Simulation summary

When Mn19Ge12 in C2 is calculated with r2SCAN meta-GGA, the magnetization is 1.26 T and the spin polarization of the density of states at the Fermi level is -4 %.
We ran r2SCAN meta-GGA on La2TiAu3Ge4 in P-4m2, no. 115 and found that its magnetization is 0.063 T and its spin polarization of the density of states at the Fermi level is 49 %.
When NiPt2O6 in P-31m, no. 162 is calculated with r2SCAN+U, the magnetization is 0.48 T and the spin polarization of the density of states at the Fermi level is -100 %.
We ran r2SCAN+rVV10 on Pu2BrCl4 in R-3m and found that its magnetization is 0.64 T and its spin polarization of the density of states at the Fermi level is 100 %.
We ran r2SCAN meta-GGA on Y2Fe2Ni15 in R-3m, no. 166 and found that its magnetization is 0.66 T and its spin polarization of the density of states at the Fermi level is -68 %.
We ran r2SCAN meta-GGA on LaAmN2 in R-3m, no. 166 and found that its magnetization is 1.03 T and its spin polarization of the density of states at the Fermi level is 89 %.
We ran r2SCAN+rVV10 on LiPuBr3 in P21/m, no. 11 and found that its magnetization is 0.48 T.
When MnFe2AuN in P4/mmm, no. 123 is calculated with r2SCAN meta-GGA, the magnetization is 1.74 T and the spin polarization of the density of states at the Fermi level is -51 %.
We ran r2SCAN+U on K2MnO4 in Pnma and found that its magnetization is 0.10 T.
We ran r2SCAN meta-GGA on Ta2MnRh in P4/mmm, no. 123 and found that its magnetization is 0.48 T and its spin polarization of the density of states at the Fermi level is 43 %.
When RbAg2IrCl8 in P-1 is calculated with r2SCAN+rVV10, the magnetization is 0.078 T and the spin polarization of the density of states at the Fermi level is -77 %.
We ran r2SCAN+U on CrSnGeO6 in P42nm, no. 102 and found that its magnetization is 0.25 T.
When Eu3TaAs3O in Pnma, no. 62 is calculated with r2SCAN+rVV10, the magnetization is 1.20 T and the spin polarization of the density of states at the Fermi level is 98 %.
We ran r2SCAN meta-GGA on Ba3Sr2InAl5 in P-6m2, no. 187 and found that its magnetization is 0.020 T and its spin polarization of the density of states at the Fermi level is -14 %.
We ran r2SCAN meta-GGA on LaCoHf2N4 in Cmcm, no. 63 and found that its magnetization is 0.23 T and its spin polarization of the density of states at the Fermi level is -80 %.
We ran r2SCAN meta-GGA on CeAl in Cmcm, no. 63 and found that its magnetization is 0.26 T and its spin polarization of the density of states at the Fermi level is 55 %. In the lab, it shows a saturation moment per atom of 0.8 μB (in a saturating field, 2 K, magnetisation at 140 kOe).